Crystal; Space group; System; Functional; Result; measured
lanthanum iron oxide (LaFeO3); No. 221; P = 6 GPa; PET-OMat-S (machine-learned potential); volume per atom 12 A^3/atom; LaFeO3 (Pnma) at ambient pressure: volume 12.10 Å³/atom (50 K, diffraction)
magnesium cadmium zinc sulfide (MgCd2ZnS4); No. 156; +1% [1-100] uniaxial strain; mBJ; hole effective mass (harmonic mean over directions) 0.745 m0; -
HfSi5N8; Pm; -; GGA-PBE; calculated VBM–CBM gap 2.9 eV; -
Ir-Co-Ag-Al compound IrCoAgAl; No. 216; in the unit cell of IrCoNiAl; GGA-PBE; magnetization M 0.3 μB/atom; -
lead zirconium oxide (PbZrO3); No. 38; (100) in-plane biaxial strain of +3%; PET-MAD-S 1.6 (machine-learned potential); volume per atom 15 A^3/atom; unstrained PbZrO3 (Amm2): volume 14.36 Å³/atom (diffraction)
hafnium tungsten vanadium oxide (Hf2WVO8); No. 65; (100) in-plane biaxial strain of +1%; r²SCAN; "DOS within ~0.4 eV of E_F 0.309 states/eV per atom; DOS spin polarization near E_F 70.76 %; largest on-site spin moment 1.957 μB; strain-induced change in total energy 3.709 meV per atom; average of the two in-plane principal stresses (tension taken as positive) 4.919 GPa"; -
lead germanide (PbGe3); No. 187; -; GGA-PBEsol; volume per atom 27 A^3/atom; -
HfSSe; -; two-dimensional crystal; CHGNet 0.3.0 (machine-learned potential); average in-plane Young's modulus of the sheet 23.69 N/m; -